First-principles data

| crystal | symmetry | case | theory | result | experimental value |
|---|---|---|---|---|---|
| alpha-dysprosium(III) sulfide | - | - | rVV10 | mean atomic volume 22.0 Å³/atom | volume = 21.38 Å³/atom (diffraction) |
| monoclinic potassium hexafluoroyttrate | - | - | PBE+D3 | heat of formation -3.40 eV atom⁻¹ | - |
| Sr(N3)2 | Fddd | - | r2SCAN+rVV10 | heat of formation -0.29 eV atom⁻¹ | formation enthalpy = 8.8 kJ/mol (298 K) |
| trigonal Cd2EuP2 | P-3m1 | - | PBE0 | heat of formation -0.72 eV atom⁻¹ | - |
| cadmium tin phosphide chalcopyrite | - | - | DFT (LDA) | heat of formation -0.08 eV atom⁻¹ | formation enthalpy = -89.8 kJ/mol |
| hexagonal cadmium sulfide | - | - | DFT-r2SCAN | mean atomic volume 25.4 Å³/atom | volume = 25.12 Å³/atom (diffraction) |
| corundum-type Ti2O3 | R-3c | - | DFT-PBE | longitudinal velocity of sound 8.51 km/s; transverse speed of sound 4.37 km/s; T_Debye 665 K | longitudinal speed of sound = 8.523 km/s (α-Al2O3 type, 300 K, Hill average of single-crystal constants, ultrasonic pulse), transverse speed of sound = 4.529 km/s (α-Al2O3 type, 300 K, Hill average of single-crystal constants, ultrasonic pulse), Debye temperature = 689.6 K (α-Al2O3 type (trigonal), single crystal, 300 K, from elastic constants, from Hill average moduli, ultrasonic pulse) |
| rhombohedral antimony telluride | R-3m | - | DFT-r2SCAN | heat of formation -0.13 eV atom⁻¹ | formation enthalpy = -56.5 kJ/mol (rhombohedral, 298 K) |
| Mn5Si3O12 garnet | - | - | LAK | heat of formation -2.50 eV atom⁻¹ | - |
| orthorhombic Au3Tm | Pmmn | - | MACE-MPA-0 (a learned potential that was trained on PBE), at its own relaxed structure and not DFT's | heat of formation -0.73 eV atom⁻¹ | - |
| CaCl2-type calcium bromide | - | - | BEEF-vdW | a 6.728 Å; unit cell dimension b 7.056 Å; c 4.411 Å | a = 6.584, b = 6.871, c = 4.342 Å (diffraction, on the paper's own axes) |
| C54 titanium disilicide | - | - | r2SCAN+rVV10 | cohesive energy per atom 5.41 eV atom⁻¹ | - |
| SiP2O7 | Pa-3 | - | PBE0 | mean atomic volume 11.3 Å³/atom | SiP2O7 (P21/c): volume = 10.88 Å³/atom (diffraction) |
| rock-salt vanadium nitride | - | - | r2SCAN+D4 | a 4.133 Å | a = 4.136 Å (NaCl type) |
| 3R-ZrCl2 | R3m | - | rev-vdW-DF2 | a 3.384 Å; c 19.357 Å | a = 3.382, c = 19.38 Å (diffraction) |
| C15 Ir2Y | Fd-3m | - | revPBE | a 7.610 Å | a = 7.524 Å (diffraction) |
| tetragonal CZTSe | I-42m | - | rVV10 | a 5.800 Å; c 11.605 Å | a = 5.681, c = 11.34 Å (stannite, 300 K) |
| wurtzite ZnS | P63mc | - | DFT (LDA) | heat of formation -0.84 eV atom⁻¹ | ZnS (phase not stated): formation enthalpy = -206 kJ/mol, or -1.068 eV/atom (298 K) |
| defect chalcopyrite mercury gallium selenide | - | - | MS2 | a 5.787 Å; c 10.845 Å | a = 5.72, c = 10.762 Å (ordered tetragonal) |
| celestine (strontium sulfate) | Pnma | - | HSE06+D3 | theoretical direct gap E_g^dir 8.36 eV | - |
| BiMnO3 | C2/c | - | r2SCAN+D4 | a 9.557 Å; unit cell dimension b 5.509 Å; c 9.649 Å; lattice angle β 108.09 degrees | a = 9.541, b = 5.613, c = 9.863 Å (polycrystal, 300 K, neutron powder diffraction, on the paper's own axes) |
| rhombohedral potassium metaborate | R-3c | - | DFT-PBE | theoretical direct gap E_g^dir 4.13 eV | - |
| aluminum nitride | - | - | r2SCAN+D3 | static k value 8.1 | static permittivity = 9.14 (wurtzite, quoted from earlier experiment) |
| perite (BiPbO2Cl) | - | - | r2SCAN+D3 | mean atomic volume 19.3 Å³/atom | volume = 19.49 Å³/atom (diffraction) |
| alpha-cesium chloride | - | structure from r2SCAN with the rVV10 vdW correction | G0W0@r2SCAN, plus r2SCAN's shift by spin-orbit coupling | theoretical direct gap E_g^dir 8.34 eV | band gap = 8.3 eV |
| tetragonal InNaTe2 | I4/mcm | - | DFT-r2SCAN | a 8.374 Å; c 7.247 Å | a = 8.33, c = 7.27 Å (diffraction) |
| mullite-type Mn2BiO5 | - | - | DFT-HSE06 | spin moment of manganese 3.28 μB | - |
| cubic Bi4Pd3Ce3 | I-43d | - | AM05 | a 9.895 Å | a = 10.058 Å (cubic Y3Sb4Au3 type, XRD) |
| monoclinic lanthanum oxysulfate | C2/c | - | r2SCAN+D3 | mean atomic volume 13.6 Å³/atom | - |
| cubic osmium ditelluride | Pa-3 | - | BLYP | heat of formation 0.06 eV atom⁻¹ | - |
| full-Heusler Ni2HfSn | Fm-3m | - | AM05 | mean atomic volume 14.8 Å³/atom | volume = 15.19 Å³/atom (diffraction) |
| gamma-lithium aluminate | - | - | r2SCAN0 | theoretical direct gap E_g^dir 7.83 eV | - |